Computed values

Formula; Symmetry; System; Functional; Result; experiment
Y5Cu4Ga; P4/mmm, no. 123; -; PET-MAD-S 1.6 (machine-learned potential); "elastic constant C44 32.19 GPa; Poisson's ratio (Hill average) 0.298; longitudinal speed of sound in a polycrystal 4.277 km/s; transverse speed of sound in a polycrystal 2.294 km/s; elastic Debye temperature 275.8 K"; -
Y2PdAu3Ga4; P-4m2, no. 115; -; PET-OMat-S (machine-learned potential); "elastic constant C44 33.71 GPa; Poisson's ratio (Hill average) 0.386; longitudinal speed of sound in a polycrystal 3.594 km/s; transverse speed of sound in a polycrystal 1.550 km/s; elastic Debye temperature 193.0 K"; -
wurtzite HgSe; P63mc, no. 186; -; SOGGA; "elastic constant C44 11.67 GPa; Poisson's ratio (Hill average) 0.379; longitudinal speed of sound in a polycrystal 2.966 km/s; transverse speed of sound in a polycrystal 1.308 km/s; elastic Debye temperature 143.7 K"; "HgSe (F-43m): Poisson's ratio 0.361 (isotropic average of measured elastic constants); HgSe (zincblende, F-43m): Debye temperature 151 K (from elastic constants, low-temperature limit)"
ordered Co3NiSi0.5Ge1.5; P3m1, no. 156; -; PET-OMat-S (machine-learned potential); "elastic constant C44 39.79 GPa; Poisson's ratio (Hill average) 0.404; longitudinal speed of sound in a polycrystal 5.270 km/s; transverse speed of sound in a polycrystal 2.112 km/s; elastic Debye temperature 316.3 K"; -
MoCo7; P-6m2, no. 187; -; MACE-MPA-0 (machine-learned potential); "elastic constant C44 83.58 GPa; Poisson's ratio (Hill average) 0.294; longitudinal speed of sound in a polycrystal 6.053 km/s; transverse speed of sound in a polycrystal 3.271 km/s; elastic Debye temperature 484.0 K"; -
ordered Sr2Ir2GaSi0.5Ge0.5; I4mm, no. 107; -; PET-OMat-S (machine-learned potential); "elastic constant C44 24.15 GPa; Poisson's ratio (Hill average) 0.189; longitudinal speed of sound in a polycrystal 3.250 km/s; transverse speed of sound in a polycrystal 2.012 km/s; elastic Debye temperature 229.7 K"; -
ordered Mg0.5Cd0.5BeS2; P3m1, no. 156; -; SevenNet-l3i5+D3(BJ) (machine-learned potential); "elastic constant C44 4.15 GPa; Poisson's ratio (Hill average) 0.409; longitudinal speed of sound in a polycrystal 5.473 km/s; transverse speed of sound in a polycrystal 2.142 km/s; elastic Debye temperature 273.7 K"; -
MgIrZn2O6; R3; -; MACE-MPA-0 (machine-learned potential); "elastic constant C44 42.64 GPa; Poisson's ratio (Hill average) 0.350; longitudinal speed of sound in a polycrystal 5.422 km/s; transverse speed of sound in a polycrystal 2.601 km/s; elastic Debye temperature 392.7 K"; -
Lu2C; P-3m1, no. 164; same cell size and shape as Sc2C; r²SCAN; elastic constant C44 -14.25 GPa; -
IrRh6Zn; P4/mmm; -; r²SCAN; "elastic constant C44 161.4 GPa; Poisson's ratio (Hill average) 0.277; longitudinal speed of sound in a polycrystal 5.827 km/s; transverse speed of sound in a polycrystal 3.238 km/s; elastic Debye temperature 448.1 K"; -
Ba7ScBi2O2; I4/mmm; -; MACE-MPA-0 (machine-learned potential); "elastic constant C44 9.60 GPa; Poisson's ratio (Hill average) 0.245; longitudinal speed of sound in a polycrystal 2.582 km/s; transverse speed of sound in a polycrystal 1.500 km/s; elastic Debye temperature 146.8 K"; -
K2PbMnV2O8; P-3m1; -; PET-OMat-S (machine-learned potential); "elastic constant C44 19.40 GPa; Poisson's ratio (Hill average) 0.317; longitudinal speed of sound in a polycrystal 4.722 km/s; transverse speed of sound in a polycrystal 2.444 km/s; elastic Debye temperature 329.3 K"; -
ZnInAsSe; R3m, no. 160; -; SevenNet-0 (machine-learned potential); "elastic constant C44 15.61 GPa; Poisson's ratio (Hill average) 0.324; longitudinal speed of sound in a polycrystal 3.696 km/s; transverse speed of sound in a polycrystal 1.887 km/s; elastic Debye temperature 210.0 K"; -
Zr2V4TaMoGe4; I4mm, no. 107; same cell size and shape as Zr2Ti4TaMoGe4; PET-OMAD-S (machine-learned potential); "elastic constant C44 66.47 GPa; Poisson's ratio (Hill average) 0.361; longitudinal speed of sound in a polycrystal 4.819 km/s; transverse speed of sound in a polycrystal 2.245 km/s; elastic Debye temperature 295.9 K"; -
CsBiSSe; R3m, no. 160; -; PET-OMat-S (machine-learned potential); "elastic constant C44 19.68 GPa; Poisson's ratio (Hill average) 0.265; longitudinal speed of sound in a polycrystal 3.168 km/s; transverse speed of sound in a polycrystal 1.792 km/s; elastic Debye temperature 184.8 K"; -
CsHgTlCl6; P312, no. 149; -; PET-OMAD-S (machine-learned potential); "elastic constant C44 5.30 GPa; Poisson's ratio (Hill average) 0.369; longitudinal speed of sound in a polycrystal 2.316 km/s; transverse speed of sound in a polycrystal 1.056 km/s; elastic Debye temperature 109.0 K"; -
BaPt; P63/mmc, no. 194; -; HSE06; "elastic constant C44 16.63 GPa; Poisson's ratio (Hill average) 0.335; longitudinal speed of sound in a polycrystal 2.922 km/s; transverse speed of sound in a polycrystal 1.456 km/s; elastic Debye temperature 155.7 K"; -
W7Ni; I4/mmm, no. 139; -; EAM (force field); "elastic constant C44 145.6 GPa; Poisson's ratio (Hill average) 0.278; longitudinal speed of sound in a polycrystal 4.984 km/s; transverse speed of sound in a polycrystal 2.763 km/s; elastic Debye temperature 367.4 K"; -
VReFe4; F-43m, no. 216; -; r²SCAN; "elastic constant C44 108.3 GPa; largest spin moment on one atom 2.656 μB; Poisson's ratio (Hill average) 0.257; longitudinal speed of sound in a polycrystal 5.566 km/s; transverse speed of sound in a polycrystal 3.183 km/s; elastic Debye temperature 454.1 K"; -
Zn3N2; R-3c, no. 167; -; PET-MAD-S 1.6 (machine-learned potential); "elastic constant C44 38.92 GPa; Poisson's ratio (Hill average) 0.354; longitudinal speed of sound in a polycrystal 5.764 km/s; transverse speed of sound in a polycrystal 2.737 km/s; elastic Debye temperature 408.7 K"; -
ordered Sr2Zn0.5Cd0.5Sn2OS6; P-4, no. 81; -; MACE-MPA-0 (machine-learned potential); "elastic constant C44 16.15 GPa; Poisson's ratio (Hill average) 0.277; longitudinal speed of sound in a polycrystal 4.074 km/s; transverse speed of sound in a polycrystal 2.263 km/s; elastic Debye temperature 253.4 K"; -
CsLiOsO4; I-4, no. 82; -; MACE-MPA-0 (machine-learned potential); "elastic constant C44 6.04 GPa; Poisson's ratio (Hill average) 0.333; longitudinal speed of sound in a polycrystal 2.841 km/s; transverse speed of sound in a polycrystal 1.421 km/s; elastic Debye temperature 171.0 K"; -
MnRhPd6; P4/mmm; -; SevenNet-l3i5 (machine-learned potential); "elastic constant C44 91.98 GPa; highest zone-centre vibration of the computed cell 207.3 cm⁻¹; Poisson's ratio (Hill average) 0.334; longitudinal speed of sound in a polycrystal 4.658 km/s; transverse speed of sound in a polycrystal 2.328 km/s; elastic Debye temperature 314.9 K"; -
VC; P-6m2, no. 187; -; MACE-MPA-0 (machine-learned potential); "elastic constant C44 76.20 GPa; Poisson's ratio (Hill average) 0.332; longitudinal speed of sound in a polycrystal 9.111 km/s; transverse speed of sound in a polycrystal 4.573 km/s; elastic Debye temperature 722.5 K"; VC (Fm-3m): Poisson's ratio 0.22 (298 K)
Cd4ZnS5; R3m; -; PET-MAD-S 1.6 (machine-learned potential); "elastic constant C44 14.42 GPa; Poisson's ratio (Hill average) 0.374; longitudinal speed of sound in a polycrystal 4.252 km/s; transverse speed of sound in a polycrystal 1.906 km/s; elastic Debye temperature 221.4 K"; -
rock-salt InAs; Fm-3m; at 1 GPa; r²SCAN; "elastic constant C44 22.61 GPa; Poisson's ratio (Hill average) 0.307; longitudinal speed of sound in a polycrystal 4.199 km/s; transverse speed of sound in a polycrystal 2.216 km/s; elastic Debye temperature 260.6 K"; "InAs (F-43m) at ambient pressure: Poisson's ratio 0.28 (polycrystal), longitudinal speed of sound 4.28 km/s, transverse speed of sound 2.35 km/s; InAs (sphalerite, F-43m) at ambient pressure: Debye temperature 249 K"
Fe2RuAl3; P4/mmm, no. 123; -; PET-OMat-S (machine-learned potential); "elastic constant C44 109.8 GPa; Poisson's ratio (Hill average) 0.276; longitudinal speed of sound in a polycrystal 6.383 km/s; transverse speed of sound in a polycrystal 3.553 km/s; elastic Debye temperature 505.9 K"; -
Mg2LuSbO6; R3, no. 146; -; SevenNet-0 (machine-learned potential); "elastic constant C44 81.64 GPa; Poisson's ratio (Hill average) 0.281; longitudinal speed of sound in a polycrystal 6.372 km/s; transverse speed of sound in a polycrystal 3.517 km/s; elastic Debye temperature 512.4 K"; -
Co2Pt2Ni3Al7; P4/mmm; -; MACE-MPA-0 (machine-learned potential); "elastic constant C44 103.5 GPa; Poisson's ratio (Hill average) 0.344; longitudinal speed of sound in a polycrystal 5.757 km/s; transverse speed of sound in a polycrystal 2.805 km/s; elastic Debye temperature 403.2 K"; -
SrCu4Sn2; I4/mcm, no. 140; -; PET-OMat-S (machine-learned potential); "elastic constant C44 26.78 GPa; Poisson's ratio (Hill average) 0.341; longitudinal speed of sound in a polycrystal 3.911 km/s; transverse speed of sound in a polycrystal 1.920 km/s; elastic Debye temperature 241.1 K"; -
IrRh6Cd; P4/mmm, no. 123; same cell size and shape as IrRh6Zn; GGA-PBEsol; "elastic constant C44 184.7 GPa; Poisson's ratio (Hill average) 0.292; longitudinal speed of sound in a polycrystal 6.143 km/s; transverse speed of sound in a polycrystal 3.331 km/s; elastic Debye temperature 464.2 K"; -
RbTlZn2As2; P-3m1; -; PET-OMat-S (machine-learned potential); "elastic constant C44 14.27 GPa; Poisson's ratio (Hill average) 0.221; longitudinal speed of sound in a polycrystal 3.348 km/s; transverse speed of sound in a polycrystal 2.004 km/s; elastic Debye temperature 217.4 K"; -